Calculated properties

Q: What does SevenNet-0 (machine-learned potential) give for HfZrO4 [Pban]?
A: The volume is 11.5 Å³ per atom.

Task: estimate the GFN1-xTB (tight binding) result for Pb4TeSe3 [Pm-3m].
Answer: volume 27.2 Å³ per atom

Q: What does PET-OMat-S (machine-learned potential) give for zinc-blende SiGe?
A: The volume is 22.0 Å³ per atom.

Q: What does GGA-PBE give for Ge3SSeTe [Cm]?
A: The volume is 24.4 Å³ per atom.

Q: What does PET-OMat-S (machine-learned potential) give for CsGa3 [I-4m2]?
A: The volume is 27.2 Å³ per atom.
Experimentally, it has a volume of 26.96 Å³/atom (diffraction).

Task: estimate the MACE-MPA-0 (machine-learned potential) result for MgCu2TiO4 [C2/m].
Answer: volume 11.7 Å³ per atom

Q: What does PET-MAD-S 1.6 (machine-learned potential) give for InSc2N3 [I4/mmm]?
A: The volume is 11.8 Å³ per atom.

Task: estimate the revTPSS result for anatase-type SnO2 [I4_1/amd].
Answer: volume 13.9 Å³ per atom
Measurements on SnO2 (P42/mnm) find a volume of 11.91 Å³/atom (diffraction).

Q: What does SevenNet-0 (machine-learned potential) give for auricupride (AuCu3)?
A: The volume is 13.4 Å³ per atom.
In the lab, it shows a volume of 13.08 Å³/atom (diffraction).

Q: What does GGA-PBEsol give for WMoSi4 [Cmmm]?
A: The volume is 13.3 Å³ per atom.

Task: estimate the LDA result for Sr6PbSnO2 [P4/mmm].
Answer: volume 25.7 Å³ per atom

Task: estimate the PBE+D3 result for MgZnTe2 [P3m1].
Answer: volume 31.5 Å³ per atom